1. AlCuRh (P-3m1, No. 164): DFT-PBEsol electronic density of states near the Fermi level (within about 0.2 eV) 0.489 states/eV per atom, free-carrier plasma energy averaged over all directions 5.601 eV, in-plane Drude plasma frequency 5.709 eV, ħω_p,c 5.378 eV, mean ρ0 × λ over crystal directions 9.359 10⁻¹⁶ Ω m², resistivity–mean free path product in the basal plane 8.739 10⁻¹⁶ Ω m²
2. Cu2P (Fm-3m, No. 225): DFT-r2SCAN electronic density of states near the Fermi level (within about 0.2 eV) 0.384 states/eV per atom, mean Fermi speed 7.931 10⁵ m/s, VRH shear modulus G 49.14 GPa, Hill Young's modulus EH 130.9 GPa, C11 182.4 GPa, C12 103.5 GPa
3. CuNa4KO2Se (P4/mmm, No. 123): SCAN (remark: doubtful: it includes the strain energy of another functional's geometry) E_f -1.28 eV per atom
4. YCoSi (P4/nmm): SevenNet-l3i5 (machine-learned potential) V/N 17.6 Å^3/atom
5. stibnite (Sb2S3), +1.5% isotropic strain within the (001) plane: PET-OMat-S+D3(BJ) (machine-learned potential) V/N 23.8 Å^3/atom; vs experimental value: unstrained Sb2S3 (Pnma): volume 24.22 Å³/atom (128 K, diffraction)
6. MnKF2Cl2 (P4/mmm, No. 123): DFT-r2SCAN magnetization M 0.67 μB per atom
7. GaSrB2O6 (R-3, No. 148): r2SCAN+D4 electronic density of states near the Fermi level (within about 0.2 eV) 0.716 states/eV per atom
8. A15 V3Au (Pm-3n): DFT-HSE06 E_f -0.04 eV per atom
9. Ba3SrS4 (R-3m, No. 166): mTASK calculated minimum vertical band gap 4.455 eV
10. MnCoCaGe2 (I-4m2, No. 119), +1% isotropic strain within the (001) plane: DFT-PBEsol lattice strain perpendicular to the (001) planes -0.943 %
11. BiAg5Ba2Se3S3 (Cm, No. 8): DFT-r2SCAN ρ 6.434 g/cm3, average distance from each atom to its closest neighbor 2.708 Å, a 14.07 Å, b lattice parameter 4.320 Å, unit cell dimension c 11.55 Å, angle between the a and c axes of the conventional cell 94.69 degrees
12. GaIn2YN4 (P-42m, No. 111): RS-DDH calculated bandgap energy 1.66 eV